Pt2TlZn (space group P4/mmm) was studied in PET-OMat-S (machine-learned potential) (remark: without LO-TO splitting), where its highest zone-center phonon equals 193 cm-1.
InBP2 (space group P3m1) was studied in DFT (r2SCAN) (remark: without LO-TO splitting), where its highest zone-center phonon equals 711 cm-1.
tetragonal LuIn2Ga (space group P4/mmm) was studied in SevenNet-0 (machine-learned potential) (remark: without LO-TO splitting), where its highest zone-center phonon equals 105 cm-1.
hexagonal close-packed palladium (+6.75% shear strain between [1-100] and [0001]) was studied in CHGNet 0.3.0 (machine-learned potential) (remark: without LO-TO splitting), where its highest zone-center phonon equals 179 cm-1.
Within BLYP, CoRu (space group P63/mmc) (remark: without LO-TO splitting) is found to have a highest zone-center phonon of 227 cm-1.
Within PET-OMAD-S (machine-learned potential), trigonal CdHgZn2Se4 (space group P3m1) (remark: without LO-TO splitting) is found to have a highest zone-center phonon of 223 cm-1.
Within CHGNet 0.3.0 (machine-learned potential), B2 TiPt (space group Pm-3m) (at 6 GPa) (remark: without LO-TO splitting) is found to have a highest zone-center phonon of 78 cm-1.
tetragonal Sn3Se2Te (space group I4/mmm) was studied in PET-OMat-S (machine-learned potential) (remark: without LO-TO splitting), where its highest zone-center phonon equals 102 cm-1.
Within DFT (LDA), AlNbO4 (space group P-4m2) (remark: without LO-TO splitting) is found to have a highest zone-center phonon of 756 cm-1.
monoclinic BaPI (space group Cc) (+2.4% biaxial strain in the (010) plane, other dimensions held) was studied in DFT-PBE (remark: without LO-TO splitting), where its highest zone-center phonon equals 196 cm-1.
Within PET-OMAD-S (machine-learned potential), trigonal Hf2TiC3 (space group P-3m1) (remark: without LO-TO splitting) is found to have a highest zone-center phonon of 668 cm-1.
tetragonal Pb2SnTaO6 (space group P4/mmm) was studied in SevenNet-0 (machine-learned potential) (remark: without LO-TO splitting), where its highest zone-center phonon equals 617 cm-1.
rutile titanium(IV) oxide (+0.5% biaxial strain in the (001) plane) was studied in DFT-PBEsol (remark: without LO-TO splitting), where its highest zone-center phonon equals 786 cm-1. Experiment gives unstrained TiO2 (rutile, P42/mnm) a highest zone-centre phonon of 826 cm⁻¹ (B2g, highest Raman-active mode).
Within PET-OMAD-S (machine-learned potential), rhombohedral KCd4P3 (space group R-3m) (+3% biaxial strain in the (0001) plane, other dimensions held) (remark: without LO-TO splitting) is found to have a highest zone-center phonon of 268 cm-1.
CaF2-type cobalt disilicide (+1.5% shear strain between [001] and [110]) was studied in PET-MAD-S 1.6 (machine-learned potential) (remark: without LO-TO splitting), where its highest zone-center phonon equals 310 cm-1.
tetragonal Co2Rh (space group I4/mcm) was studied in PET-OMat-S (machine-learned potential) (remark: without LO-TO splitting), where its highest zone-center phonon equals 328 cm-1.
4H-ZnS (space group P63mc) (-2.25% biaxial strain in the (0001) plane, other dimensions held) was studied in PET-OMat-S (machine-learned potential) (remark: without LO-TO splitting), where its highest zone-center phonon equals 344 cm-1. As measured, unstrained ZnS (F-43m) has a highest zone-centre phonon of 276.9 cm⁻¹ (inelastic neutron scattering at room temperature).
Within PET-OMAD-S (machine-learned potential), trigonal Pb3S2Se (space group P-3m1) (remark: without LO-TO splitting) is found to have a highest zone-center phonon of 205 cm-1.
Within DFT (LDA), rhombohedral PbAs2Se2Te2 (space group R-3m) (remark: without LO-TO splitting) is found to have a highest zone-center phonon of 216 cm-1.
rhombohedral GaAlNP (space group R3m) was studied in PET-MAD-S 1.6 (machine-learned potential) (remark: without LO-TO splitting), where its highest zone-center phonon equals 680 cm-1.
SrSc2B2O7 (space group R32) was studied in MACE-MPA-0+D3(BJ) (machine-learned potential) (remark: without LO-TO splitting), where its highest zone-center phonon equals 1192 cm-1.
Within DFT-PBE, orthorhombic Au2PbSb2 (space group Cmcm) (remark: without LO-TO splitting) is found to have a highest zone-center phonon of 211 cm-1.
Within SevenNet-l3i5 (machine-learned potential), rhombohedral ordered MoS1.75Se0.25 (space group R3m) (remark: without LO-TO splitting) is found to have a highest zone-center phonon of 390 cm-1.
MgCdCo2O4 (space group Pm) was studied in PET-OMat-S (machine-learned potential) (remark: not the ground state; without LO-TO splitting), where its highest zone-center phonon equals 517 cm-1.
rhombohedral Mg2SnSiO6 (space group R3) was studied in rigid-ion Morse (force field) (remark: without LO-TO splitting), where its highest zone-center phonon equals 830 cm-1.
Within DFT (r2SCAN), rock-salt barium monotelluride (remark: without LO-TO splitting) is found to have a highest zone-center phonon of 94 cm-1.
hexagonal NbNi (space group P-6m2) was studied in SevenNet-0 (machine-learned potential) (remark: without LO-TO splitting), where its highest zone-center phonon equals 232 cm-1.
monoclinic TiPtS4 (space group P2/m) (at 4.5 GPa) was studied in PBE+D3(BJ) (remark: without LO-TO splitting), where its highest zone-center phonon equals 365 cm-1.
tetragonal K2LiInCl6 (space group P4/mmm) was studied in PET-OMat-S (machine-learned potential) (remark: without LO-TO splitting), where its highest zone-center phonon equals 307 cm-1.
trigonal Sc2GaN3 (space group P-3m1) (-2.25% biaxial strain in the (0001) plane) was studied in DFT-PBE (remark: without LO-TO splitting), where its highest zone-center phonon equals 660 cm-1.
hexagonal Cs3HBr2 (space group P-6m2) was studied in DFT-PBE (remark: without LO-TO splitting), where its highest zone-center phonon equals 489 cm-1.
Pb8SSe4Te3 (space group P3m1) was studied in PET-OMat-S (machine-learned potential) (remark: without LO-TO splitting), where its highest zone-center phonon equals 202 cm-1.